Simulation summary

Crystal & Symmetry & Method & Result & experiment \\
\hline
TaHfB4 & P6/mmm & r2SCAN, from the Fermi surface & average plasma frequency 7.47 eV & - \\
RhThSi3 & I4mm & r²SCAN & atomic volume 17.6 Å³/atom & - \\
Y2YbLa2 & R-3m & r²SCAN & density 5.79 g/cm3; E_coh per atom 3.58 eV per atom; density of states at the Fermi level 1.136 per eV per atom & - \\
indium monochloride (InCl) & Cmcm & optB86b-vdW & atomic volume 28.8 Å³/atom & InCl (P213): volume 29.56 Å³/atom (diffraction) \\